Simulation summary

1. Y3TiB8 in P6/mmm, No. 191: PET-OMAD-S (machine-learned potential) volume per atom 11.0 Å3/atom
2. VPt3 in Pm-3m, No. 221: HISS volume per atom 14.8 Å3/atom [experiment: volume = 14.59 Å³/atom (diffraction)]
3. BaSr2ZnSi2O8 in P-3m1, -0.75% biaxial strain in the (11-20) plane: TM volume per atom 13.0 Å3/atom
4. CaCu4Sb2 in R-3m, No. 166: PBEsol volume per atom 17.8 Å3/atom
5. Ca4Sn2Te3Se3 in C2/m, No. 12: PET-OMat-S (machine-learned potential) volume per atom 30.2 Å3/atom
6. Ni5Pt3Al2 in Pm: PBEsol volume per atom 12.4 Å3/atom
7. NaLiH4O2BrI in Pm: LDA volume per atom 14.3 Å3/atom
8. CeScSi in I4/mmm: PBEsol volume per atom 22.6 Å3/atom [experiment: volume = 24.26 Å³/atom (diffraction)]
9. MgGe4O9 in C2, No. 5: HSE06 volume per atom 11.5 Å3/atom
10. MoCu2 in Fd-3m, No. 227: WC volume per atom 12.6 Å3/atom
11. Nb6MoSn in Pm-3, No. 200: HSE06 volume per atom 17.9 Å3/atom
12. Zr2PbGeS6Se2 in Cm: r2SCAN+D3(BJ) volume per atom 23.6 Å3/atom
13. MgAu2F8 in C2/m, No. 12, -4.5% (001) biaxial strain: rVV10 volume per atom 13.2 Å3/atom [experiment: unstrained MgAu2F8 (P21/c): volume = 14.02 Å³/atom (diffraction)]
14. Ba2SrCaO8 in Immm, No. 71: WC volume per atom 14.6 Å3/atom
15. SrPd2SiP in I4mm, No. 107: PBEsol volume per atom 17.5 Å3/atom
16. CdPdAu6 in I4/mmm, No. 139, under 2 GPa: PBEsol volume per atom 16.7 Å3/atom
17. zinc telluride, under 6 GPa: AFQMC volume per atom 25.8 Å3/atom [experiment: ZnTe (F-43m) at ambient pressure: volume = 28.22 Å³/atom (diffraction)]
18. InAlPSb in R3m: HISS volume per atom 27.0 Å3/atom
19. paramontroseite vanadium dioxide in Pnma, No. 62, -2.4% (010) biaxial strain: r²SCAN volume per atom 10.1 Å3/atom [experiment: unstrained VO2 (Pnma): volume = 11.21 Å³/atom (diffraction)]
20. TaZn3 in Pm-3m: r²SCAN volume per atom 14.7 Å3/atom
21. TiSi3C4 in Amm2, No. 38, +1% (001) biaxial strain: PET-OMat-S (machine-learned potential) volume per atom 11.4 Å3/atom
22. silver(II) oxide in P42/mmc, No. 131: MACE-MPA-0 (machine-learned potential) volume per atom 14.9 Å3/atom [experiment: AgO (C2/c): volume = 13.31 Å³/atom (diffraction)]
23. TiMoCu in P4/nmm: r²SCAN volume per atom 14.5 Å3/atom
24. ScAlN2 in P4/mmm, No. 123: SCAN volume per atom 10.0 Å3/atom
25. Co2AlSi2 in P-3m1, No. 164: rSCAN volume per atom 12.1 Å3/atom
26. TiF2 in R3m: HSE06+D3 volume per atom 11.5 Å3/atom [experiment: TiF2 (Fm-3m): volume = 11.42 Å³/atom (diffraction)]
27. In3AlP3Sb in R3m, No. 160: AM05 volume per atom 26.6 Å3/atom
28. Sc2Al3 in P4/m, No. 83: HISS+SOC volume per atom 18.7 Å3/atom
29. Ti2Co2Al in Immm, No. 71: r2SCAN+rVV10 volume per atom 13.5 Å3/atom
30. In3GaSbAs3 in Amm2, No. 38: r2SCAN+rVV10 volume per atom 28.2 Å3/atom
31. Ni7Ge in Fm-3m, No. 225, +1.2% (001) biaxial strain: r²SCAN volume per atom 10.9 Å3/atom
32. La4SiGeS2 in I-4m2: LDA volume per atom 26.3 Å3/atom